Simulation summary

Fe3Ni2 (P4/mmm), (001) biaxial strain, ε = -1% by DFT (PBEsol) => net magnetization 1.66 Bohr magnetons per atom; vs observed: unstrained Fe0.6Ni0.4 (alloy, Fm-3m): saturation moment per atom 1.673 μB (5 K, SQUID magnetometry)
Bi2FeAlO6 (R-3), (0001) biaxial strain, ε = +2% by DFT (r2SCAN) => net magnetization 0.50 Bohr magnetons per atom
Co4Al3Fe (Im-3m) by PW91 => net magnetization 0.63 Bohr magnetons per atom
SbNiO3 (R3c) by DFT (PBEsol) (remark: not the ground state) => net magnetization 0.32 Bohr magnetons per atom
MnAs2O6 (P-31m), under uniaxial strain of -1.6% in the [11-20] direction by DFT (PBE) => net magnetization 0.56 Bohr magnetons per atom
CoCu3 (Cmmm) by MS2 => net magnetization 0.46 Bohr magnetons per atom
Li4Fe2O5 (C2/c) by PBE+U => net magnetization 0.00 Bohr magnetons per atom
Ba2MnVO6 (Pmm2) by DFT (r2SCAN) => net magnetization 0.40 Bohr magnetons per atom